Simulation summary

Compound & Symmetry & Case & Theory & Calculated VBM–CBM gap [eV] & lab value \\
\hline
CuPdCoFe$_3$ & Amm2, no. 38 & - & DFT-PBEsol & 0.00 & - \\
ZrAs & Fm-3m & - & rVV10 & 0.00 & ZrAs (P63/mmc): band gap 0 eV (metallic, no gap) \\
AlGaAsSb & P3m1, no. 156 & ε$_{biax}$ = -2% in the (0001) plane & DFT-PBEsol & 0.36 & - \\
MoWS$_2$Se$_2$ & P3m1, no. 156 & ε$_{biax}$ = +1% in the (0001) plane & GW (G0W0@PBEsol) & 1.13 & MoWS2Se2 (alloy, P63/mmc): optical gap 1.74 eV (nanostructure, UV-Vis absorbance) \\
SbTaC$_2$ & P3m1, no. 156 & - & r2SCAN+rVV10 & 0.00 & - \\
WS3 & P4/ncc & - & DFT-HSE06 & 1.33 & - \\
cubic perovskite cesium trichlorostannate & - & - & HSE06@PBE & 1.32 & band gap 2.83 eV (cubic perovskite, powder, 300 K, UV-visible diffuse reflectance) \\
zirconium titanate (ZrTiO$_4$) & P$\bar{4}$m2, no. 115 & under 10 GPa & GW (G0W0@PBE) & 3.89 & ZrTiO4 (alloy, Pbcn) at ambient pressure: band gap 3.65 eV (diffuse reflectance at room temperature) \\